crystal & symmetry & theory & mean atomic volume [Å3/atom] & measured \\
\hline
TaTi2TlS6 & P-31m, No. 162 & r2SCAN & 24.1 & - \\
SnSr3Te4 & Cmmm, No. 65 & HSE06 & 36.5 & - \\
Bi8Co7Zr8 & Pm, No. 6 & r2SCAN & 20.4 & - \\
Zr2ScC2N & Immm, No. 71 & r2SCAN & 12.6 & - \\
L12 Ag3Mg & - & r2SCAN & 17.5 & volume 17.34 Å³/atom (diffraction) \\
Cs4(NH2)2S & P4/mbm & r²SCAN+rVV10 & 27.4 & - \\
BaW3N6 & P63/mcm & r²SCAN+rVV10 & 14.8 & - \\
MnLi2P4O12 & Pnma, No. 62 & r²SCAN+U & 11.7 & volume 11.62 Å³/atom (296 K, diffraction) \\
HfZnN2 & Pna21, No. 33 & r2SCAN & 13.4 & - \\
C49 HfSi2 & Cmcm, No. 63 & r2SCAN & 16.2 & volume 16.23 Å³/atom (diffraction) \\
Hf2ScCdN2 & P63/mmc, No. 194 & LDA & 14.3 & - \\
BiSbSe2S & P-6m2 & r²SCAN+D4 & 29.6 & - \\
BaSb2O6 & P-31m & r2SCAN & 15.8 & volume 15.59 Å³/atom (294 K, diffraction) \\
Al2Zn12AgCs & P321, No. 150 & r²SCAN+rVV10 & 18.4 & - \\
Zn32SiTe31 & P-4m2, No. 115 & r2SCAN & 28.3 & - \\
BN & Fmm2, No. 42 & r²SCAN+D4 & 9.0 & BN (F-43m): volume 5.91 Å³/atom (diffraction) \\
LaAuAl6 & P4/mmm & r2SCAN & 20.1 & - \\
La3PbSb4S12 & P1, No. 1 & r²SCAN+rVV10 & 24.6 & - \\
Li4O3H2 & I4/mmm, No. 139 & optB86b-vdW & 8.5 & - \\
CuW2O6 & R32 & r2SCAN & 11.5 & - \\
In2Se2S & R-3m, No. 166 & r²SCAN+rVV10 & 24.5 & - \\
HgFe4Mn & Cmcm, No. 63 & r2SCAN & 14.0 & - \\
Ca2MgTeO6 & P-1 & HSE06 & 13.0 & - \\
V4C3Te & P63/mmc, No. 194 & r2SCAN & 11.2 & - \\
MnFe3BTe2Cl2 & P3m1 & r2SCAN & 20.5 & - \\
ZrOSe & R-3m, No. 166 & r²SCAN+rVV10 & 18.0 & - \\
Y3O3ClF2 & P-3m1 & r²SCAN+rVV10 & 15.2 & - \\
CdCu2Ge3S8 & R-3m, No. 166 & r2SCAN & 20.1 & - \\
Ru4Lu3Ge13 & Pm-3n, No. 223 & r2SCAN & 17.8 & - \\
Ag3Ga4Se8 & P-4 & r²SCAN+rVV10 & 24.8 & - \\
Pt2PdCo3 & P63/mcm, No. 193 & r2SCAN & 13.3 & - \\
SrThCu2Ge2N2 & P4mm & r2SCAN & 16.2 & - \\